First-principles data

Compound & Symmetry & System & Functional & Result & expt. \\
\hline
Hf$_6$Be$_2$PbSi$_4$Te$_2$ & Cmmm, No. 65 & - & r2SCAN+rVV10 & magnetization M 0.00 μB per atom & - \\
ScZr3Fe2Al6 & R3m & (10-11) surface & r²SCAN & surface energy 1.76 J m-2 & - \\
LuScIn$_4$O$_4$ & R$\bar{3}$m, No. 166 & - & r²SCAN & modulus of rigidity (G) 22 GPa; Young's modulus E 59 GPa & - \\
Hf$_3$C$_2$Sb$_2$ & P$\bar{3}$m1, No. 164 & - & GGA-PBEsol & ρ$_{calc}$ 10.17 g/cm3; ΔE vs. competing phases -4 meV/atom; electronic DOS g(E$_F$) 0.18 per eV per atom & - \\
monoclinic yttrium oxytungstate & - & - & r²SCAN & mean atomic volume 12.4 A^3/atom & Y2WO6 (P212121): volume = 13.01 Å³/atom (diffraction) \\
CaLaAlSiTe$_2$ & R$\bar{3}$m, No. 166 & (0001) facet & r2SCAN+rVV10 & surface energy 0.14 J m-2 & - \\
Ra$_2$GeO$_4$ & Pbam, No. 55 & - & r²SCAN & magnetization M 0.00 μB per atom & - \\
Ba$_4$Ti$_2$O$_7$(O$_2$) & Pmma, No. 51 & - & r2SCAN+rVV10 & ρ$_{calc}$ 5.81 g/cm3; ΔE vs. competing phases 30 meV/atom; E$_{coh}$ 6.09 eV per atom & - \\
ZrTa$_{11}$Ge$_{24}$ & C222, No. 21 & - & r²SCAN & formation enthalpy -0.23 eV per atom & - \\
FeNiGa6 & Pmn21 & - & r2SCAN+rVV10 & mean atomic volume 15.4 A^3/atom & - \\
Bi$_2$S & P$\bar{3}$m1, No. 164 & - & r²SCAN & mean atomic volume 31.4 A^3/atom & - \\
CaPt$_3$O$_4$ & Pm$\bar{3}$n, No. 223 & - & r²SCAN & ρ$_{calc}$ 11.71 g/cm3; ΔE vs. competing phases 27 meV/atom; E$_{coh}$ 5.05 eV per atom; electronic DOS g(E$_F$) 0.13 per eV per atom & - \\